Simulation summary

Compound & Space group & System & Functional & Result & expt. \\
\hline
tetragonal SrCa$_{2}$F$_{6}$ & I4/mmm & - & PBE & wavenumber of the lowest-lying optical phonon at the Brillouin zone centre (negative if imaginary) 93.88 1/cm; ⟨ε$_{∞}$⟩ 2.253; polarization-averaged long-wavelength refractive index 1.501; birefringence Δn (n$_{e}$ − n$_{o}$) 0.002 & - \\
β-nickel monoaluminide & - & - & PBE & DOS within ~0.2 eV of E$_{F}$ 0.424 states/eV per atom; ⟨v$_{F}$⟩ 7.273 10⁵ m/s; directionally averaged bare plasma frequency 7.226 eV; directionally averaged resistivity–mean free path product 7.252 10⁻¹⁶ Ω m² & - \\
tetragonal LuCu$_{4}$Al$_{8}$ & I4/mmm & - & rSCAN & DOS within ~0.4 eV of E$_{F}$ 0.238 states/eV per atom & - \\
orthorhombic Cu$_{3}$Sn & Pmmn & at 3 gigapascals & PBE & lattice constant a 4.314 angstrom; b 5.449 angstrom; unit-cell parameter c 4.851 angstrom; density ρ 9.009 g cm⁻³; nearest-neighbor distance averaged over all atoms 2.626 angstrom; minimum first-shell distance around Sn 2.720 angstrom & Cu3Sn (Pmmn): a = 4.32, b = 5.49, c = 4.74 Å (diffraction, on the paper's own axes); Cu3Sn (orthorhombic Cu3Ti type, Pmmn) at ambient pressure: density 8.9 g/cm³ \\